First-principles data

Task: estimate the PBEsol+D3 result for indium incorporated on the gallium sublattice (In_Ga) (site 2 of 3) in ordered Ga0.875Al0.125As (space group Fmm2, no. 42) (1 out of 14) (remark: doubtful: it includes the strain energy of another functional's geometry).
Answer: ΔE_sub 0.3 eV

Task: estimate the MACE-MPA-0 (machine-learned potential) result for a neutral vacant platinum site (Va_Pt) (next to 3 Se and 3 Te) in PtSeTe (space group C2/m, no. 12) (vs. pure elements, 36 atoms/cell) (remark: doubtful: it includes the strain energy of another functional's geometry).
Answer: E_form 1.6 eV

Q: What does PBEsol give for a (110)-oriented surface of orthorhombic dicobalt silicide (7.3 Å slab)?
A: The net magnetization is 0.4 Bohr magnetons per atom.

Task: estimate the PBEsol result for chlorine incorporated on the nitrogen sublattice (Cl_N) in MnN (manganese mononitride) (space group Fm-3m, no. 225) (1 out of 16) (remark: not the ground state).
Answer: unit-cell edge length a 4.102 angstrom, average bond length at the dopant site (6 nearest neighbors) 2.273 angstrom and relative change in mean atomic volume 4.728 %

Task: estimate the PET-OMat-S (machine-learned potential) result for neutral boron at an interstitial site (B_i) in ScZnIn2 (space group P4/mmm, no. 123) (vs. pure elements, 32 atoms/cell).
Answer: E_form 1.4 eV

Task: estimate the PBEsol result for FeCo3Ga4 (space group P4/mmm).
Answer: net magnetization 0.0 Bohr magnetons per atom

Q: What does HSE06+D3(BJ) give for a sheet of Zr3S2Se4 (space group C2/m, no. 12) (1-layer) (remark: doubtful: it includes the strain energy of another functional's geometry)?
A: The E_form is -1.5 eV per atom.

Q: What does r2SCAN+rVV10 give for hafnium incorporated on the tantalum sublattice (Hf_Ta) (site 2 of 3) in Ti3Ta3V2C4 (space group P3m1, no. 156) (1 out of 12) (remark: doubtful: it includes the strain energy of another functional's geometry)?
A: The ΔE_sub is -0.1 eV.

Q: What does r2SCAN give for a neutral vacant tin site (Va_Sn) in RaB2SnO6 (space group R-3, no. 148) (calculated in a cell of 40 atoms)?
A: The mean radial displacement of the defect's first coordination shell (positive outward) is 0.289 angstrom and the displacement d_max of the most displaced host atom is 0.474 angstrom.

Task: estimate the rev-vdW-DF2 result for aluminum incorporated on the germanium sublattice (Al_Ge) (site 3 of 5) in SnGe5S3Te3 (space group P1, no. 1) (1 out of 10) (remark: doubtful: it includes the strain energy of another functional's geometry).
Answer: ΔE_sub -0.4 eV

Task: estimate the HSE12s result for a neutral vacant palladium site (Va_Pd) (next to 12 Pd) in FePd7 (space group Fm-3m, no. 225) (calculated in a cell of 32 atoms).
Answer: D(E) averaged from about 0.4 eV below to about 0.4 eV above EF 0.442 states/eV per atom, spin polarization P close to the Fermi level -63.08 %, total spin magnetic moment of the cell 24.37 μB and largest atomic spin magnetic moment 4.014 μB

Task: estimate the r2SCAN result for a (100)-oriented surface of CdHg2S3 (space group Imm2, no. 44) (12.4 Å slab).
Answer: γ_surf 0.3 J/m2

Task: estimate the PBEsol result for a (11-20)-oriented surface of BeZn4S5 (space group R3m, no. 160) (5.6 Å slab).
Answer: electron affinity (EA) 3.8 eV

Task: estimate the HSE06 result for a (11-20)-oriented surface of AuSn2Sb (space group R3m, no. 160) (4.1 Å slab) (remark: doubtful: it includes the strain energy of another functional's geometry).
Answer: γ_surf 0.4 J/m2

Q: What does rVV10 give for aluminum incorporated on the tellurium sublattice (Al_Te) in TeSe2 (space group C2, no. 5) (1 out of 8)?
A: The ΔE_sub is -1.1 eV.

Task: estimate the PBEsol result for a neutral vacant titanium site (Va_Ti) (next to 2 Ag, 7 Cu and 3 Ti) in Ti3AgCu4 (space group Pmm2, no. 25) (calculated in a cell of 32 atoms).
Answer: D(E) averaged from about 0.4 eV below to about 0.4 eV above EF 0.846 states/eV per atom

Q: What does HSE06 give for a neutral Cd vacancy in CdInGaO4 (space group Cm) (28-atom cell, from the pure elements) (remark: doubtful: it includes the strain energy of another functional's geometry)?
A: The E_form is 5.9 eV.

Task: estimate the B3PW91 result for tellurium incorporated on the vanadium sublattice (Te_V) in alpha-copper(II) orthovanadate (1 out of 4) (remark: doubtful: the moment doesn't fit the electron count, so bands are partly filled on this k-mesh).
Answer: theoretical widest DOS gap near the Fermi level EF 1.819 eV, theoretical E_LUMO − E_HOMO 0.000 eV, total spin magnetic moment of the cell 4 μB and largest atomic spin magnetic moment 0.732 μB
Measurements on undoped Cu3V2O8 (P-1) find a band gap of 2.18 eV (powder, diffuse reflectance).

Q: What does rVV10 give for Br substituting for S in 2H-NbS2 (space group P63/mmc) (6.25% Br) (remark: doubtful: the cells may differ in a second way, such as a distortion that only some of them made, so their differences needn't come from the stated change)?
A: The D(E) averaged from about 0.4 eV below to about 0.4 eV above EF is 0.610 states/eV per atom.

Q: What does r2SCAN give for Y2Co4Si3P (space group P4mm, no. 99)?
A: The D(E) averaged from about 0.4 eV below to about 0.4 eV above EF is 0.524 states/eV per atom, the spin polarization P close to the Fermi level is 12.62 % and the largest atomic spin magnetic moment is 0.678 μB.

Q: What does PBEsol give for a neutral vacant rhodium site (Va_Rh) (5-fold site) in La2Rh3ZnP4 (space group P-4m2, no. 115) (vs. pure elements, 30 atoms/cell)?
A: The E_form is 2.3 eV.

Task: estimate the r2SCAN+SOC result for a (100)-oriented surface of PdCu5 (space group Cmmm, no. 65) (3.7 Å slab) (remark: doubtful: it includes the strain energy of another functional's geometry).
Answer: γ_surf 1.7 J/m2

Task: estimate the r2SCAN result for a neutral vacant tantalum site (Va_Ta) in Ti3Ta2NbRu6 (space group I4/mmm, no. 139) (vs. pure elements, 24 atoms/cell).
Answer: E_form 1.6 eV

Q: What does r2SCAN+D3(BJ)-ATM give for a neutral vacant sulfur site (Va_S) in ordered CdS0.25Se0.75 (space group C2/m, no. 12) (calculated in a cell of 32 atoms)?
A: The D(E) averaged from about 0.4 eV below to about 0.4 eV above EF is 0.110 states/eV per atom.